PtPd₂Al (space group I4/mcm, #140) by BEEF-vdW => DOS within ~0.4 eV of E_F 0.620 states/eV per atom
isoferroplatinum (FePt₃), under uniaxial strain of +3% in the [110] direction by AM05 (remark: not the ground state) => net spin moment 1.08 μB/atom; vs measured: unstrained FePt3 (disordered fcc, Fm-3m): saturation moment per atom = 1 μB (disordered by cold working, low temperature)
CaSb₂O₆ (space group C2/m, #12) by DD-RSH-CAM+SOC => calculated minimum direct band gap 5.407 eV
LiIn2BiS2 (space group I-4m2) by hybrid DFT (HSE06) => DOS within ~0.2 eV of E_F 0.114 states/eV per atom
KInC2O6 (space group R-3), +1.6% biaxial strain in the (0001) plane by hybrid DFT (HSE06) => calculated electronic band gap 5.31 eV
ordered Cd₀.₂₅Zn₀.₇₅S₀.₆₂₅Se₀.₃₇₅ (space group P3m1, #156) by hybrid DFT (HSE06) => calculated electronic band gap 1.85 eV
LaYMn2Ru2P4 (space group C222) by HISS => DOS within ~0.4 eV of E_F 0.288 states/eV per atom, shear modulus (VRH average) 105.5 GPa, Young's modulus E in the Hill approximation 252.1 GPa, largest normal-mode wavenumber at the simulation cell's Brillouin-zone center 482.5 cm⁻¹, formation energy referenced to the I4̄m2 phases of LaMnRuP₂ and YMnRuP₂ 17.66 meV atom⁻¹, Hill-averaged Poisson ratio 0.195
BaMgAl (space group I4/mmm), +1% uniaxial strain along [110] by PET-OMAD-S (machine-learned potential) (remark: without LO-TO splitting) => ω_max(Γ) 289 cm⁻¹
K₃HCl₂ (space group P3̄m1, #164), under uniaxial strain of +0.75% in the [112̄0] direction by DFT (PBEsol) (remark: without LO-TO splitting) => ω_max(Γ) 610 cm⁻¹
Ta₂VC₂Si (space group I4mm, #107) by DFT (PBEsol) => formation energy from the elements -0.29 eV atom⁻¹
omega-Zr by HSEsol => lowest q = 0 optical phonon frequency ν_opt (minus sign if imaginary) 108.8 cm⁻¹
SnPt2S2Se4 (space group C2/m) by r2SCAN+D3(BJ) => formation energy from the elements -0.51 eV atom⁻¹
B₇NP₆ (space group R3, #146) by DFT (PBEsol) => directional harmonic mean hole mass ⟨1/m_h*⟩⁻¹ 0.393 mₑ, shear modulus (VRH average) 175.5 GPa, Young's modulus E in the Hill approximation 400.3 GPa, elastic constant C11 433.0 GPa, elastic constant C12 69.37 GPa
Sc₅FeSe₆ (space group P3̄1m, #162) by DFT (PBEsol) (remark: not the ground state) => net spin moment 0.18 μB/atom
ordered GeAs₀.₂₅P₀.₇₅ (space group I4mm, #107), P = 6 GPa by MACE-MPA-0 (machine-learned potential) (remark: without LO-TO splitting) => ω_max(Γ) 314 cm⁻¹
SrCa₂SSe₂ (space group Immm, #71), biaxial ε_∥ = -3.6%, (001) plane by DFT (r2SCAN) => lowest q = 0 optical phonon frequency ν_opt (minus sign if imaginary) 111.9 cm⁻¹, relative permittivity ε_r (electronic contribution, averaged over directions) 4.933, long-wavelength refractive index n_∞ averaged over polarisation directions 2.221
W3MoS3Se5 (space group P3m1) by r2SCAN+D3(BJ) => lowest q = 0 optical phonon frequency ν_opt (minus sign if imaginary) 16.66 cm⁻¹
Ni₄AuIn₃ (space group P4/mmm, #123) by SevenNet-l3i5 (machine-learned potential) (remark: doubtful: it relaxed to a cell whose proportions differ from the given one's by over 8%; without LO-TO splitting) => ω_max(Γ) 200 cm⁻¹
InGaNAs (space group R3m, #160), biaxial ε_∥ = -2%, (0001) plane by DFT (PBEsol) (remark: without LO-TO splitting) => ω_max(Γ) 555 cm⁻¹
ordered Hf₀.₅Zr₀.₅Ge (space group Pm, #6) by TM => DOS within ~0.4 eV of E_F 0.370 states/eV per atom
Na2WO2F4 (space group C2/m) by hybrid DFT (HSE06) => V/N 15.8 Å^3/atom; vs measured: Na2WO2F4 (Pbcn): volume = 13.99 Å³/atom (diffraction)
AgRhF₄ (space group Cmmm, #65) by HSE06+D3(BJ) => calculated electronic band gap 2.98 eV
L11 PdPt (space group R-3m) by vdW-DF-cx => DOS within ~0.2 eV of E_F 1.904 states/eV per atom, average v_F 3.440 10⁵ m/s
Sn3GeO4 (space group R3) by DFT (PBEsol) => largest normal-mode wavenumber at the simulation cell's Brillouin-zone center 475.7 cm⁻¹, formation energy referenced to the P213 phases of SnO and GeO -4.186 meV atom⁻¹